[PBEsol+D3(BJ)] rock-salt CsCl [Fm3̄m, no. 225], (001) slab, 6.9 Å film: surface formation energy = 0.20 J/m²
[r²SCAN] WCo [P6̄m2, no. 187], (112̄0) slab, 4.0 Å film (remark: doubtful): workfunction = 4.24 eV
[PBE] fluorite-type CoSi₂ [Fm3̄m, no. 225], (111) slab, 15.5 Å film: workfunction = 5.09 eV [lab value: CoSi2 (Fm-3m): work function = 4.55 eV (polycrystal)]
[PBE+D3(BJ)] TaAsCl [R3m], sheet, 2 layers (remark: doubtful): workfunction = 4.95 eV
[GFN1-xTB (tight binding)] 3C-GeC: calculated bandgap = 3.02 eV
[LDA] Pb₂TiSnO₆ [Amm2, no. 38], (010) slab, 12.0 Å film: E_vac − E_VBM = 5.68 eV
[PBEsol] Ni₂In₃ [P3̄m1, no. 164], neutral V_Ni, 30-atom cell, Ni-rich (remark: doubtful): formation enthalpy = 0.67 eV
[r2SCAN+SOC] rock-salt YP, La_Y, 1 in 16 (remark: doubtful: the k-mesh, or the interpolation on it, may be too coarse): density of states N(E) averaged over approximately EF ± 0.4 eV = 0.073 states/eV per atom
[PBE] Zr₃Ti₂Si₃ [P6₃/mcm, no. 193], neutral V_Zr, 32-atom cell: density of states N(E) averaged over approximately EF ± 0.4 eV = 0.656 states/eV per atom
[PBE] AuFeSe₂ [R3m, no. 160], (112̄0) slab, 8.2 Å film (remark: doubtful: the cells may differ in a second way, such as a distortion that only some of them made, so their differences needn't come from the stated change): mean nearest-neighbour (NN) spacing = 2.389 angstrom, distance between the top and bottom atomic planes of the slab = 5.710 angstrom, shortest interatomic distance = 2.284 angstrom
[PBE+D3(BJ)] Hf3ZrS4Se4 [P3m1], sheet, 1 layer: formation energy from the elements = -1.41 eV atom⁻¹
[r²SCAN] Ti₄Co₇Ge₆ [Im3̄m, no. 229], neutral Co_Ge, 34-atom cell, from the pure elements (remark: doubtful: it includes the strain energy of another functional's geometry): formation enthalpy = 1.58 eV
[LDA] HfTa2Si6 [C222], (001) surface, 19.9 Å film (remark: doubtful: it includes the strain energy of another functional's geometry): surface formation energy = 2.69 J/m²
[HSE06@PBE] GeSb₂Te₄ [R3m, no. 160] (remark: doubtful): calculated largest gap near EF = 0.379 eV, calculated energy of the lowest unoccupied state relative to the highest occupied state = 0.379 eV
[LDA] GaP [R3̄m, no. 166], neutral V_Ga, 28-atom cell, Ga-rich: formation enthalpy = 3.03 eV
[RPBE+D3] PbGe5 [C2/m], (001) surface, 9.8 Å film: density of states N(E) averaged over approximately EF ± 0.2 eV = 0.335 states/eV per atom
[HSE06] AlP, (110) slab, about 8 Å thick, with Sb for the outermost P: electron affinity χ = 4.04 eV
[PBEsol] In₂GaAl₂As₅ [R3m, no. 160], (112̄0) slab, 8.3 Å film: E_vac − E_VBM = 5.14 eV
[PET-MAD-S 1.6 (machine-learned potential)] InAlN₂ [I4̄2d, no. 122], (110) slab, 5.0 Å film: surface formation energy = 1.98 J/m²
[PBEsol] α-NbPd₃: density of states N(E) averaged over approximately EF ± 0.4 eV = 0.498 states/eV per atom
[RPBE] Ti₃Ta₃Al₂C₄ [P3̄m1, no. 164], Mo_Ta (6-fold site), 1 in 12: density of states N(E) averaged over approximately EF ± 0.4 eV = 0.303 states/eV per atom
[PBE] Cd₃ZnTe₄ [P4̄3m, no. 215], Cl_Te, 1 in 16: substitution energy = 0.28 eV
[PBE] MnCo2Pd [P4mm], (110) surface, 5.8 Å film: density of states N(E) averaged over approximately EF ± 0.2 eV = 0.968 states/eV per atom, spin polarization near the Fermi level = -67.05 %, maximum spin magnetic moment on a single atom = 3.918 Bohr magnetons
[HSE06@PBE] WSSe [Cm], neutral S-on-Se antisite (site 1 of 4), 24-atom cell (remark: doubtful: the step to a band edge, which was taken from another method's bands, may not hold here): calculated largest gap near EF = 1.339 eV, calculated energy of the lowest unoccupied state relative to the highest occupied state = 1.339 eV [lab value: WSSe (P3m1): optical gap = 1.84 eV (film, 1 layer, photoluminescence band centre)]
[PBEsol] rock-salt InP [Fm-3m], (001) surface, 5.5 Å film (remark: doubtful: it includes the strain energy of another functional's geometry): surface formation energy = 0.50 J/m² [lab value: InP (F-43m): surface energy = 0.86 J/m² (single crystal, (110) face, indentation bend fracture)]
[r²SCAN] Ta₂CN [P3m1, no. 156], neutral V_Ta (next to 3 C and 1 N), 36-atom cell: density of states N(E) averaged over approximately EF ± 0.4 eV = 0.383 states/eV per atom
[r²SCAN] Al2PAs [R-3m], (11-20) surface, 16.4 Å film: workfunction = 4.75 eV
[PBEsol] B2 MgAu: formation energy from the elements = -0.62 eV atom⁻¹
[PBEsol+D3] ZnBi₂Se₄ [R3̄m, no. 166], two-dimensional structure, 2 layers: E_vac − E_VBM = 5.32 eV
[MACE-MPA-0 (machine-learned potential)] AgGaO₂ [P3m1, no. 156] (remark: without LO-TO splitting): ω_max(Γ) = 713 cm⁻¹ [lab value: AgGaO2 (3-layer polytype, R-3m): highest zone-centre phonon = 674 cm⁻¹ (powder, Raman)]
[MACE-MPA-0+D3(BJ) (machine-learned potential)] HfGeO₄ [I4₁/a, no. 88], Al_Ge, 1 in 4: substitution energy = -1.62 eV
[PBEsol] Sc₅InN₆ [C2/m, no. 12], (100) slab, 4.8 Å film: surface formation energy = 3.14 J/m²